Simulation summary

Within DFT (PBEsol), Li2MgIn (Fm-3m) (remark: without LO-TO splitting) is found to have a maximum zone-center phonon frequency (no LO-TO splitting) of 337 cm^-1.
CrB-type ScSi (Cmcm) was studied in DFT (PBEsol) (remark: without LO-TO splitting), where its maximum zone-center phonon frequency (no LO-TO splitting) equals 400 cm^-1.
pyrite-type RhSe2 (Pa-3) was studied in PET-OMAD-S (machine-learned potential) (remark: without LO-TO splitting), where its maximum zone-center phonon frequency (no LO-TO splitting) equals 220 cm^-1.
rutile SnO2 (P4_2/mnm) (-3% biaxial strain in the (001) plane, other dimensions held) was studied in rigid-ion Morse (force field) (remark: without LO-TO splitting), where its maximum zone-center phonon frequency (no LO-TO splitting) equals 951 cm^-1. In the lab, unstrained SnO2 (rutile, P42/mnm) shows a highest zone-centre phonon of 782 cm⁻¹ (single crystal, B2g, Raman active).
GaAlN2 (I-42d) was studied in PET-OMAD-S (machine-learned potential) (remark: without LO-TO splitting), where its maximum zone-center phonon frequency (no LO-TO splitting) equals 704 cm^-1.
antifluorite Mg2Sn (-1.5% biaxial strain in the (001) plane) was studied in r2SCAN meta-GGA (remark: without LO-TO splitting), where its maximum zone-center phonon frequency (no LO-TO splitting) equals 237 cm^-1. Experimentally, unstrained Mg2Sn (antifluorite, Fm-3m) has a highest zone-centre phonon of 221 cm⁻¹ (ceramic, 300 K, Raman spectroscopy).
CaAuP (F-43m) was studied in PET-OMAD-S (machine-learned potential) (remark: without LO-TO splitting), where its maximum zone-center phonon frequency (no LO-TO splitting) equals 232 cm^-1.
Zr3CN2 (I4/mmm) was studied in DFT (PBEsol) (remark: without LO-TO splitting), where its maximum zone-center phonon frequency (no LO-TO splitting) equals 556 cm^-1.